Computed values

Formula & Space group & Case & Method & Remark & Result & observed \\
\hline
chalcopyrite CuInSe2 & I-42d & +2% uniaxial strain along [001], other dimensions held & PBE+D3 & - & calculated band gap 0.00 eV & unstrained CuInSe2 (chalcopyrite, I-42d): band gap = 1.04 eV (single crystal, 300 K, spectroscopic ellipsometry) \\
ilmenite-type MgSiO$_3$ & - & (0001) in-plane biaxial strain of -1.5% & GGA-PBEsol & without LO-TO splitting & highest zone-center phonon 797 cm⁻¹ & unstrained MgSiO3 (R-3): highest zone-centre phonon = 802 cm⁻¹ (powder, 293 K, Raman spectroscopy) \\
Al$_3$GaSb$_4$ & P$\bar{4}$3m & at p = 6 GPa & GGA-PBE & - & volume 27.4 Å³ per atom & - \\
CrPd$_3$Co$_2$O$_6$ & C2/m & (001) in-plane biaxial strain of +1.5% & GGA-PBEsol & - & magnetic moment 0.25 μB per atom & - \\